{"compound": "Ag3NiCo2", "space_group": "No. 156", "method": "PBEsol", "calculated energy gap [eV]": 0.00}
{"compound": "GeSe", "space_group": "No. 194", "system": "at 2 GPa", "method": "rev-vdW-DF2", "calculated energy gap [eV]": 0.00, "measured": "GeSe (Pnma) at ambient pressure: band gap 1.2 eV (optical)"}
{"compound": "CrVTi3N5", "space_group": "No. 160", "system": "biaxially strained by -1% in the (0001) plane", "method": "MGGAC", "calculated energy gap [eV]": 0.00}
{"compound": "MoO3", "space_group": "No. 63", "system": "+1% [100] uniaxial strain", "method": "GW (G0W0 from r2SCAN)", "calculated energy gap [eV]": 0.67, "measured": "unstrained MoO3 (Pnma): optical gap 3.05 eV (direct edge, optical spectra)"}
{"compound": "Pt3Ge", "space_group": "No. 194", "method": "MS-PBEl", "calculated energy gap [eV]": 0.00}
{"compound": "FeTi2S4", "space_group": "Fd-3m", "method": "optB88-vdW", "calculated energy gap [eV]": 0.00}
{"compound": "HgLi2SiSe4", "space_group": "No. 40", "method": "HISS", "calculated energy gap [eV]": 2.43}
{"compound": "LiCa5Cd5Sn", "space_group": "Imm2", "method": "r2SCAN", "calculated energy gap [eV]": 0.00}
{"compound": "Rh3TiB", "space_group": "No. 221", "method": "HSE06", "calculated energy gap [eV]": 0.00}
{"compound": "Sc3AsS3", "space_group": "No. 11", "method": "WC", "calculated energy gap [eV]": 0.00}
{"compound": "MnFe2", "space_group": "No. 164", "method": "HSE06", "calculated energy gap [eV]": 0.00}
{"compound": "TaCo2", "space_group": "Fd-3m", "system": "-0.75% biaxial strain in the (001) plane", "method": "HSE06", "calculated energy gap [eV]": 0.00}
{"compound": "BiSc3N2", "space_group": "No. 194", "method": "r2SCAN", "calculated energy gap [eV]": 0.00}
{"compound": "Ag3PTe2S2", "space_group": "No. 7", "method": "PBE0", "calculated energy gap [eV]": 2.30}
{"compound": "C10H12P2O4", "space_group": "No. 2", "system": "at 1 GPa", "method": "LDA", "calculated energy gap [eV]": 3.54}
{"compound": "Ag2HgPbS2Te2", "space_group": "C2", "method": "HSE06", "remark": "doubtful", "calculated energy gap [eV]": 0.20}
{"compound": "AgNi", "space_group": "No. 51", "system": "moments aligned ferromagnetically", "method": "r2SCAN", "calculated energy gap [eV]": 0.00}
{"compound": "PdIrBa2O6", "space_group": "No. 225", "system": "at the lattice parameters of Ba2IrNiO6", "method": "PBEsol+DMFT", "calculated energy gap [eV]": 0.00}
{"compound": "Zn5CdS4Te2", "space_group": "No. 146", "method": "r2SCAN-L", "calculated energy gap [eV]": 1.36}
{"compound": "scheelite-type ScVO4", "space_group": "I41/a", "system": "+1% biaxial strain in the (001) plane", "method": "HSE06", "calculated energy gap [eV]": 4.06, "measured": "unstrained ScVO4 (I41/amd): optical gap 3.49 eV (77 K, lowest band of the luminescence excitation spectrum)"}
{"compound": "InAlFe3Si3", "space_group": "No. 2", "system": "biaxially strained by +1% in the (001) plane", "method": "HSE06", "calculated energy gap [eV]": 0.94}
{"compound": "ZnGeO3", "space_group": "No. 155", "method": "r2SCAN+rVV10", "calculated energy gap [eV]": 2.39}
{"compound": "InGeP", "space_group": "No. 160", "system": "at the lattice parameters of NaGeP", "method": "TPSS", "calculated energy gap [eV]": 0.00}
{"compound": "Ti3HfSe8", "space_group": "No. 12", "system": "+1.5% equibiaxial strain in (001), other strain components zero", "method": "GFN1-xTB (tight binding)", "remark": "doubtful: it relaxed to a cell whose proportions differ from the given one's by over 8%", "calculated energy gap [eV]": 0.00}